First-principles data

[r2SCAN] Mo4WZrN6 in P3m1, under uniaxial strain of -3% in the [1-100] direction: calculated band gap = 0.00 eV
[HSE06] PtCs2 in P6_3/mmc: calculated band gap = 2.61 eV
[SCAN] Cd3B2Ge3C2 in P-6m2, at 4.5 gigapascals: calculated band gap = 0.00 eV
[PBE+D3] SnSSe, two-dimensional (2D) nanosheet, in-plane εxx = εyy = +6%: calculated band gap = 1.10 eV
[HSE06@PBE] GaInY2O6 in P-6m2, at 6 gigapascals: calculated band gap = 4.09 eV
[r2SCAN] LiPS3 in C2/m: calculated band gap = 2.05 eV
[PBEsol] Hf2Au in I4/mmm, on the lattice of Hf2Cu: calculated band gap = 0.00 eV
[HSE06] MgPbSeTe in P3m1, at 4.5 gigapascals: calculated band gap = 1.10 eV
[LDA] Cr2As in P4/nmm (remark: doubtful): calculated band gap = 0.00 eV
[PBE0@PBE] ordered Hf0.25Zr0.75S2 in Amm2: calculated band gap = 2.56 eV
[HSE06@PBE] GaIn3Se3S, two-dimensional (2D) nanosheet, in-plane εxx = εyy = -0.75%: calculated band gap = 2.60 eV
[r2SCAN] B2 AuCd in Pm-3m, -0.5% biaxial strain in the (110) plane: calculated band gap = 0.00 eV
[r²SCAN+SOC] Al2Ru in Fm-3m: calculated band gap = 0.00 eV [lab value: Al2Ru (Fddd): band gap 0.3 eV (polycrystal, 95% dense, Arrhenius fit of resistivity above 500 K)]
[PBE] ZrSi4C4Sn in Imm2: calculated band gap = 0.00 eV
[SCAN] Ti2TaSe6 in C2/m: calculated band gap = 0.00 eV
[LDA] InPO3 in R3m, +1.5% uniaxial strain along [11-20], other dimensions held: calculated band gap = 0.69 eV
[PBEsol] TaMoCSi in R3m: calculated band gap = 0.00 eV
[PBE+SOC] CrZr10Sb5 in I422, under uniaxial strain of +2% in the [110] direction: calculated band gap = 0.00 eV
[r2SCAN] Sb2S2Te in I4/mmm, at 2 gigapascals: calculated band gap = 0.00 eV
[GW (G₀W₀@PBE)] Sr2CsAsCl2 in P-6m2, strained +1.5% in shear between [0001] and [1-100]: calculated band gap = 1.07 eV
[r2SCAN] PtPdGeSi in Pm, at the lattice parameters of CoPtGeSi: calculated band gap = 0.00 eV
[AM05] AuCoNbLa in Amm2, at the lattice parameters of LaZrCoAu: calculated band gap = 0.00 eV
[GW (G₀W₀@PBE)] ordered AlP0.5As0.5 in R3m, biaxial ε∥ = +3%, (0001) plane: calculated band gap = 1.96 eV
[HSE06] Zr2N2O in Cc, at the lattice parameters of Ti2N2O: calculated band gap = 3.28 eV